When ZrTi2Pd3Zn6 (Imm2) is calculated with N12, the mean atomic volume is 15 Å³ per atom.
We ran DFT-PBEsol on Mg2CdTe3 (Cmc21) and found that its mean atomic volume is 34 Å³ per atom.
When Ca3InO (Pm-3m) is calculated with DFT (LDA), the mean atomic volume is 21 Å³ per atom.
When ZrNH (F-43m) is calculated with DFT (LDA), the mean atomic volume is 10 Å³ per atom.
Measurements on Au3Zn (Cmce) find a volume of 16.26 Å³/atom (diffraction). We ran DFT-r2SCAN on Au3Zn (P4/mmm) and found that its mean atomic volume is 17 Å³ per atom.
We ran DFT (LDA) on MgCdZn3Se5 (Imm2) and found that its mean atomic volume is 23 Å³ per atom.
We ran SevenNet-l3i5 (machine-learned potential) on Al2PSb (R3m) and found that its mean atomic volume is 25 Å³ per atom.
In the lab, CrFe2Ga (Fm-3m) shows a volume of 12.35 Å³/atom (diffraction). When Heusler CrFe2Ga (Fm-3m) is calculated with DFT-PBEsol, the mean atomic volume is 11 Å³ per atom.